Computed values

## rhombohedral LiAsF6 (R-3)
r²SCAN+rVV10+SOC results
average volume per atom: 12 Å³ per atom

## tetragonal Fe3Co2Ni7 intermetallic (P-4m2)
SevenNet-0 (machine-learned potential) results
C44: 70.91 GPa
Hill-averaged Poisson ratio: 0.360
isotropic aggregate VP: 5.137 km s⁻¹
transverse acoustic velocity vT in polycrystalline form: 2.404 km s⁻¹
θD from elastic constants: 361.6 K

## tetragonal lutetium iron aluminum oxide (Lu2FeAlO6) (I4/m)
SevenNet-0 (machine-learned potential) results
remark: not the ground state
average volume per atom: 11 Å³ per atom

## SrCaSn2O6 (P4/mmm)
DFT-PBE results
average volume per atom: 14 Å³ per atom

## Ga4As3Bi (Pmm2), +1.5% biaxial strain in the (001) plane
LAK results
average DOS within approximately ±0.2 eV of the Fermi level: 0.005 states/eV per atom

## trigonal In2BPSb2 (P3m1)
HSEsol results
theoretical energy gap: 0.0 eV

## monoclinic Mo3WS6Se2 (Cm), +4.5% biaxial strain in the (100) plane, other dimensions held
PBE+D3(BJ) results
electron band mass: 0.61 m₀

## monoclinic titanium nickel silicide (Ti7NiSi8) (Cm), +1.6% biaxial strain in the (100) plane
DFT-PBEsol results
average volume per atom: 15 Å³ per atom

## hexagonal indium telluride (InTe) (P6_3/mmc)
PBE+D3(BJ) results
remark: doubtful: the gap is so narrow that the bands may be inverted
electron band mass: 0.25 m₀
observed: InTe (tetragonal, I4/mcm): electron mass = 0.09 m_e

## B1 NaBr, +4.5% biaxial strain in the (001) plane
PET-OMat-S (machine-learned potential) results
strain energy Es: 11.91 meV/atom
direction-averaged in-plane stress σip (positive for tension): 1.366 GPa

## tetragonal FePt2Ni intermetallic (P4/mmm)
WC results
average volume per atom: 13 Å³ per atom

## L11 CuNi
EAM (force field) results
total energy with respect to the P4/nmm structure: -41.24 meV/atom

## trigonal ZrHf3S4Se4 (P3m1), +2.4% biaxial strain in the (0001) plane, other dimensions held
PET-OMat-S+D3(BJ) (machine-learned potential) results
strain energy Es: 12.42 meV/atom
direction-averaged in-plane stress σip (positive for tension): 3.392 GPa

## rhombohedral AlGaNP (R3m), at 10 GPa
DFT-PBEsol results
theoretical energy gap: 0.0 eV

## tetragonal strontium hafnium zirconium oxide (Sr2HfZrO6) (P4/mmm), at 10 GPa
DFT-PBEsol results
average volume per atom: 13 Å³ per atom

## Pb2ZrTiO6 (P4/mmm)
revPBE results
hole conductivity effective mass (directional harmonic mean): 0.453 m₀

## orthorhombic CaZn2PBi (Pmmm)
DFT-PBEsol results
average DOS within approximately ±0.2 eV of the Fermi level: 0.201 states/eV per atom

## cubic PdSe2, +0.75% biaxial strain in the (110) plane
DFT-PBEsol results
theoretical energy gap: 0.0 eV
observed: unstrained PdSe2 (layered pentagonal, Pbca): band gap = 0.5 eV (optical transmission and reflection)

## WMoGeSi3 (P4mm), +1% biaxial strain in the (001) plane
DFT (r2SCAN) results
average DOS within approximately ±0.2 eV of the Fermi level: 0.083 states/eV per atom
strain energy Es: 4.055 meV/atom
direction-averaged in-plane stress σip (positive for tension): 4.720 GPa

## cubic BiBa2SbO6, +2.4% biaxial strain in the (001) plane, other dimensions held
revPBE results
theoretical Eg (direct): 2.787 eV

## cubic perovskite ZrBaO3, +2.25% shear strain between [001] and [110]
LAK results
theoretical Eg (direct): 3.943 eV
observed: unstrained ZrBaO3 (cubic perovskite, Pm-3m): smallest direct gap = 5.3 eV (Gamma-Gamma)

## trigonal BeGeAs2 (P3m1)
PET-OMAD-S (machine-learned potential) results
enthalpy of formation: -0.1 eV atom⁻¹

## monoclinic scandium aluminum nitride (Sc5AlN6) (C2/m)
SevenNet-0+D3(BJ) (machine-learned potential) results
enthalpy of formation: -2.0 eV atom⁻¹

## TaNb3Bi4 (C2)
DFT-PBEsol results
mean bond length between the Bi site and its 6 nearest neighbours: 2.860 Å